- TlBiGe2N4 [I-4]: PBEsol V/N 14.7 Å³/atom
- AuNiSn2 [P-6m2], -3.6% biaxial strain in the (0001) plane: SCAN V/N 18.5 Å³/atom
- high quartz (silica): Tersoff (force field) V/N 14.3 Å³/atom [expt.: volume = 13.23 Å³/atom (diffraction)]
- Hf2SnO6 [P-3m1]: PET-OMat-S (machine-learned potential) V/N 11.1 Å³/atom
- HfGeSi4N8 [I-4]: PET-OMat-S (machine-learned potential) V/N 11.0 Å³/atom
- LaLuH6 [R-3m]: PBE V/N 9.3 Å³/atom
- Zr2GeSiO8 [I-4]: PET-OMat-S (machine-learned potential) V/N 10.4 Å³/atom
- thallium bismuth selenide (TlBiSe2) [R-3m], (0001) biaxial strain, ε = +1.2%: PBEsol V/N 29.1 Å³/atom
- VCo2PtSi2 [P2_1/m]: PBEsol V/N 12.0 Å³/atom
- magnesium silicon nitride (MgSiN2) [R3m]: PBE+D4 V/N 11.0 Å³/atom
- LaFe2Ge2 [I4/mmm]: PBEsol V/N 16.6 Å³/atom
- BaCaTi2O6 [Pmm2]: PBEsol V/N 12.2 Å³/atom
- Zn3InAlO6 [R3m], +1% uniaxial deformation along [0001]: PET-MAD-S 1.6 (machine-learned potential) V/N 11.5 Å³/atom
- SiGe [P3m1], at 2 gigapascals: PET-OMat-S (machine-learned potential) V/N 21.4 Å³/atom
- AlSc2N3 [Immm]: LDA V/N 10.1 Å³/atom
- L21 Co2FeSi: PBE V/N 11.1 Å³/atom